We ran r2SCAN-L on In2GaN3 in P3m1 and found that its volume per atom is 14 Å3/atom.
When tetragonal SbSeO in I4/mmm, No. 139 is calculated with mBEEF, the volume per atom is 19 Å3/atom.
We ran r2SCAN on orthorhombic Bi₂SSe₂ in Pnnm, No. 58 and found that its volume per atom is 30 Å3/atom.
When bromellite (beryllium monoxide) (ε_biax = -2% in the (101̄0) plane) is calculated with r2SCAN, the volume per atom is 7 Å3/atom. As measured, unstrained BeO (P63mc) has a volume of 6.90 Å³/atom (diffraction).
We ran LDA on Zn5S3SeTe in R3m (-1.5% biaxial strain in the (10-10) plane) and found that its volume per atom is 21 Å3/atom.
We ran r2SCAN+rVV10 on W3VSe4Te4 in Pmm2 and found that its volume per atom is 23 Å3/atom.
We ran PET-MAD-S 1.6 (machine-learned potential) on rhombohedral Bi₂BaNa₄ in R3̄m, No. 166 and found that its volume per atom is 33 Å3/atom.
When tetragonal Ga₂ZnIr₃ in P4/mmm, No. 123 is calculated with HSE06, the volume per atom is 14 Å3/atom.
We ran r2SCAN on orthorhombic Ti₂ZrTaN₄ in Pmm2, No. 25 and found that its volume per atom is 10 Å3/atom.
When 6H-carborundum in P6₃mc, No. 186 (ε_biax = +1.6% in the (0001) plane) is calculated with GFN1-xTB (tight binding), the volume per atom is 12 Å3/atom. When unstrained SiC (6-layer polytype, P63mc) is measured, the volume is 10.36 Å³/atom (diffraction).
We ran PBEsol on monoclinic GaCdCuS₃ in Cm, No. 8 and found that its volume per atom is 20 Å3/atom.
When rhombohedral YSbO₃ in R3m, No. 160 (at p = 1.5 GPa) is calculated with PBEsol, the volume per atom is 17 Å3/atom.
When La3Zn3Si2Ge in R32 is calculated with r2SCAN, the volume per atom is 23 Å3/atom.
When tetragonal ordered Zr₀.₅Hf₀.₅Ga₃ in P4/mmm, No. 123 is calculated with SOGGA, the volume per atom is 16 Å3/atom.
When orthorhombic ordered MgZn₀.₅Cd₀.₅PtO₄ in Imm2, No. 44 is calculated with r2SCAN, the volume per atom is 12 Å3/atom.
We ran PET-OMAD-S (machine-learned potential) on orthorhombic Mo₃TaCN in Imm2, No. 44 and found that its volume per atom is 12 Å3/atom.
We ran r2SCAN+rVV10 on trigonal SbSe in P3̄m1, No. 164 and found that its volume per atom is 28 Å3/atom.
When orthorhombic ordered Ge₀.₅Si₂.₅C in Amm2, No. 38 (at p = 3 GPa) is calculated with r2SCAN, the volume per atom is 15 Å3/atom.
When orthorhombic MnNbTa in Imma, No. 74 is calculated with r2SCAN (remark: doubtful), the volume per atom is 16 Å3/atom.
When orthorhombic Al₅Nb₃ in Cmmm, No. 65 is calculated with GAM, the volume per atom is 16 Å3/atom.
We ran PBEsol on tetragonal TaCs₂SCl₅ in I4mm, No. 107 and found that its volume per atom is 30 Å3/atom.
When tetragonal Li₅PO in P4/mmm, No. 123 is calculated with PBEsol, the volume per atom is 11 Å3/atom.
We ran PET-OMat-S (machine-learned potential) on SnSi3Ge4 in P3m1 and found that its volume per atom is 24 Å3/atom.
When tetragonal ordered Sn₀.₅Ge₀.₅InN₂ in I4̄2m, No. 121 is calculated with HSE06, the volume per atom is 15 Å3/atom.